TiNbV₄ (F-43m) was studied in DFT-r2SCAN (remark: without LO-TO splitting), where its maximum zone-center phonon frequency (no LO-TO splitting) equals 332 1/cm. MgZnSn₂Sb₄ (I-4) (at 4.5 GPa) was studied in PET-OMat-S (machine-learned potential) (remark: without LO-TO splitting), where its maximum zone-center phonon frequency (no LO-TO splitting) equals 299 1/cm. Within DFT-PBEsol, CdBeSe₂ (I-42d) (remark: without LO-TO splitting) is found to have a maximum zone-center phonon frequency (no LO-TO splitting) of 503 1/cm. SrPd2Ga (R-3m) was studied in DFT-HSE06 (remark: without LO-TO splitting), where its maximum zone-center phonon frequency (no LO-TO splitting) equals 191 1/cm. Ni4CuAl3 (P4/mmm) was studied in MACE-MPA-0 (machine-learned potential) (remark: without LO-TO splitting), where its maximum zone-center phonon frequency (no LO-TO splitting) equals 334 1/cm. Mg₂Si (Fm-3m) (-1.5% biaxial strain in the (110) plane) was studied in PBEsol+D3(BJ) (remark: without LO-TO splitting), where its maximum zone-center phonon frequency (no LO-TO splitting) equals 325 1/cm. In the lab, unstrained Mg2Si (Fm-3m) shows a highest zone-centre phonon of 267 cm⁻¹ (at 300 K). GaAl₃N₃P (Cm) (+1.5% biaxial strain in the (010) plane) was studied in DFT-PBEsol (remark: without LO-TO splitting), where its maximum zone-center phonon frequency (no LO-TO splitting) equals 629 1/cm. Within DFT-PBEsol, γ-GeSi₂N₄ (at 2.5 GPa) (remark: without LO-TO splitting) is found to have a maximum zone-center phonon frequency (no LO-TO splitting) of 940 1/cm.